Simulation summary

Calculations on Pt7Ni (Fm-3m, No. 225) with HSE06 (remark: doubtful; without LO-TO splitting) yield a top zone-centre optical mode of 207 1/cm.
With LDA, we obtain for PbZrN2 (R-3m) (remark: without LO-TO splitting) a top zone-centre optical mode of 560 1/cm.
Calculations on Fe9Ge (C2/m) with MACE-MPA-0 (machine-learned potential) (remark: without LO-TO splitting) yield a top zone-centre optical mode of 266 1/cm.
With GGA-PBEsol, we obtain for CsNaGeF6 (P312, No. 149) (remark: without LO-TO splitting) a top zone-centre optical mode of 576 1/cm.
Calculations on Sr2LiAuO4 (P4/mmm, No. 123) with SevenNet-l3i5 (machine-learned potential) (remark: without LO-TO splitting) yield a top zone-centre optical mode of 571 1/cm.
With PET-OMat-S (machine-learned potential), we obtain for Bi3Se2S2 (C2/m, No. 12) (remark: without LO-TO splitting) a top zone-centre optical mode of 217 1/cm.
With LDA, we obtain for Sn2HgS3 (I4/mmm, No. 139) (remark: without LO-TO splitting) a top zone-centre optical mode of 194 1/cm.
With GGA-PBEsol, we obtain for TaW3Ir2 (Cmmm, No. 65) (remark: doubtful: it relaxed to a cell whose proportions differ from the given one's by over 8%; without LO-TO splitting) a top zone-centre optical mode of 231 1/cm.
With SevenNet-0 (machine-learned potential), we obtain for CuMnO2 (R-3m, No. 166) (remark: without LO-TO splitting) a top zone-centre optical mode of 585 1/cm. As measured, CuMnO2 (C2/m) has a highest zone-centre phonon of 688.7 cm⁻¹ (powder, Raman scattering).
With MACE-MPA-0 (machine-learned potential), we obtain for SrIrIn (Pnma) (remark: without LO-TO splitting) a top zone-centre optical mode of 148 1/cm.
With MACE-MPA-0 (machine-learned potential), we obtain for TlTe (I4/mcm) (remark: without LO-TO splitting) a top zone-centre optical mode of 143 1/cm.
Calculations on BaCd2P2 (P-3m1, No. 164) (under biaxial strain of +1.5% in the (11-20) plane) with GGA-PBEsol (remark: without LO-TO splitting) yield a top zone-centre optical mode of 251 1/cm. In the lab, unstrained BaCd2P2 (P-3m1) shows a highest zone-centre phonon of 262 cm⁻¹ (powder, Raman).